Simulation summary

BiMgNa (Pnma) by HSE06+D3 → computed bandgap 0.83 eV
CuAgCs$_2$O$_2$ (C2/m) by DD-r2SCANH with spin-orbit coupling → computed bandgap 3.26 eV
NaNO$_3$ (R32) by r2SCAN meta-GGA → computed bandgap 3.48 eV
Y2Pt2O7 (Fd-3m) by DD-r2SCANH with spin-orbit coupling → computed bandgap 3.21 eV
AcLaO$_2$Te (I4mm) by DD-r2SCANH with spin-orbit coupling → computed bandgap 3.19 eV
In$_4$CaI$_4$Br$_2$ (P4/mnc) by r2SCAN+rVV10 → computed bandgap 1.51 eV
CaNH (Pmmn) by r2SCAN meta-GGA → computed bandgap 1.94 eV
VBiBa$_2$O$_6$ (R-3) by r2SCAN+rVV10 → computed bandgap 0.93 eV
cubic Sc2O3 (Ia-3) by r2SCAN+rVV10 → computed bandgap 4.43 eV [expt.: band gap 6.0 eV (approximate)]
Cs2KSc3Hf2S10 (Cm) by HSE06 hybrid DFT → computed bandgap 2.59 eV
LiY2CBi (P4/mmm) by r2SCAN meta-GGA → computed bandgap 0.00 eV
MnCoCa$_2$O$_6$ (R-3) by r2SCANh → computed bandgap 1.29 eV
InAgSiTe$_4$ (I-4) by DD-RSH-CAM with spin-orbit coupling → computed bandgap 1.74 eV
SnCaCs$_2$O$_4$ (I-4) by r2SCAN meta-GGA → computed bandgap 3.45 eV
NbMoB4 (Immm) by r2SCAN meta-GGA → computed bandgap 0.00 eV
CuCsSe (Cmcm) by HSE06 hybrid DFT → computed bandgap 2.61 eV
Hg$_5$CsCl$_{11}$ (C2/m) by HSE06 hybrid DFT → computed bandgap 3.93 eV
LiGeBr3 (Pnma) by r2SCAN+rVV10 → computed bandgap 3.46 eV
ZnTlF$_3$ (Pm-3m) by HSE06 hybrid DFT → computed bandgap 5.06 eV
ordered Mg$_{0.5}$Zn$_{0.5}$Ir (Fm-3m) by DFT (PBEsol) → computed bandgap 0.00 eV
Nb$_3$Na$_2$RbO$_9$ (Pmc2$_1$) by DD-r2SCANH with spin-orbit coupling → computed bandgap 4.20 eV
Pd$_4$La$_3$Si$_4$ (Immm) by r2SCAN meta-GGA → computed bandgap 0.00 eV [expt.: band gap 0 eV (a metal, no gap)]
Li$_2$Mg$_2$O$_5$ (P-3m1) by HSE06 hybrid DFT → computed bandgap 4.13 eV
ordered Ba$_{0.5}$Sr$_{0.5}$C$_2$ (C2) by HSE06 hybrid DFT → computed bandgap 3.32 eV